Calculated properties

C8H4Cl2N2 [C2/c], at 4 GPa
functional: r2SCAN+D3(BJ)
lattice constant a: 3.490 Å
lattice constant b: 18.18 Å
lattice constant c: 10.07 Å
density: 2.072 g/cm³
mean distance to the nearest neighbour: 1.247 Å
shortest distance from C to its first shell of neighbours: 1.079 Å
measured: C8H4Cl2N2 (C2/c): a = 3.828, b = 18.905, c = 10.887 Å (120 K, X-ray diffraction, on the paper's own axes)

ordered Sb3Te0.5Se1.5 [Pm, #6], +3.6% isotropic strain within the (100) plane
functional: DFT-PBEsol
density of states within about 0.2 eV of the Fermi level: 0.379 states/eV per atom
energy relative to the unstrained cell: 16.33 meV/atom
mean in-plane stress, positive in tension: 2.440 GPa

ordered Hf0.5Ti2.5Ga2 [P4/m, #83]
functional: DFT-r2SCAN
formation energy: -0.5 eV/atom

Nb5 Se4 [I4/m, #87], +3% isotropic strain within the (110) plane
functional: WC
density of states within about 0.2 eV of the Fermi level: 0.568 states/eV per atom

Al1 Cu2 Ga1 Se4 [I-4, #82]
functional: DFT-HSE06
volume: 22 Å³/atom

In1 Pd2 Zr1 [P4/mmm, #123]
functional: r2SCAN+SOC
formation energy: -0.6 eV/atom

B3 Cs1 S5 [P1, #1]
functional: PET-OMat-S (machine-learned potential)
shear modulus (Hill average): 10.16 GPa
Young's modulus (Hill average): 25.88 GPa
Poisson's ratio (Hill average): 0.273
longitudinal speed of sound in a polycrystal: 3.662 km/s
transverse speed of sound in a polycrystal: 2.045 km/s
elastic Debye temperature: 232.7 K

Ag1 Co8 [I4/mmm, #139]
functional: PBEsol+SOC
net magnetic moment: 1.5 μB/atom